DFT results

HSE06 gives Cu4MgNb2Te8 (I-4m2) a calculated band gap of 1.46 eV.
HSE06 gives BaSnGePN5 (P212121, #19) a calculated band gap of 3.02 eV.
HSE06 gives Sn2OF2 (C2/m, #12) a calculated band gap of 3.53 eV.
HSE06 gives AcAs (Fm-3m, #225) a calculated band gap of 0.44 eV.
r²SCAN predicts that Mg2PbN (Cmcm, #63) has a calculated band gap of 0.00 eV.
HSE06 predicts that Bi2O2(TeO3) (Cm, #8) has a calculated band gap of 2.96 eV. Experimentally, Bi2O2(TeO3) (Aem2) has a band gap of 3.21 eV.
HSE06 predicts that Be4GeTe5 (P3m1) has a calculated band gap of 1.39 eV.
r²SCAN gives LiGaTi2O6 (R3, #146) a calculated band gap of 3.66 eV.
r²SCAN gives TiRu2O6 (P42/mnm, #136) a calculated band gap of 0.18 eV.
HSE06 predicts that Mg3H4O (P3m1, #156) has a calculated band gap of 5.34 eV.
r2SCAN+rVV10 gives CuIn3Se5 (P1, #1) a calculated band gap of 0.55 eV. In experiments on CuIn3Se5 (phase not stated), the band gap is 1.18 eV (ordered vacancy compound).
r²SCAN predicts that ThMgSbN (P4/nmm) has a calculated band gap of 1.07 eV.
TASK gives MgZn4O5 (I-4) a calculated band gap of 2.57 eV. In experiments on Mg0.2Zn0.8O (wurtzite, P63mc), the band gap is 3.58 eV (film, 300 K, UV-Vis transmittance and reflectance).
HSE06 predicts that MnGeO4 (Cmmm, #65) has a calculated band gap of 2.26 eV.
HSE06 gives YRuBe2B2 (Pbam, #55) a calculated band gap of 0.00 eV.
r²SCAN gives NiFeO3 (R-3, #148) a calculated band gap of 0.00 eV.
r²SCAN gives CaTi4N5 (R-3m) a calculated band gap of 0.00 eV.
r2SCAN+rVV10 predicts that KBaHgSbO6 (I-4m2) has a calculated band gap of 0.16 eV.
HSE06 gives GeNbCl5F3 (P-1) a calculated band gap of 2.33 eV.
r2SCAN+rVV10 gives ZnGe4Se5 (R3m, #160) a calculated band gap of 0.76 eV.
HSE06 gives LaZnAlP2O (P63mc, #186) a calculated band gap of 2.20 eV.
r2SCAN+D3 gives NaBaAsS3 (P-3, #147) a calculated band gap of 2.64 eV.
HSE06 gives zinc silicate phase II a calculated band gap of 4.74 eV. When Zn2SiO4 (willemite, R-3) is measured, the band gap is 5.4 eV.
r2SCAN+rVV10 predicts that Ti6Ru5OsP6 (Amm2, #38) has a calculated band gap of 0.00 eV.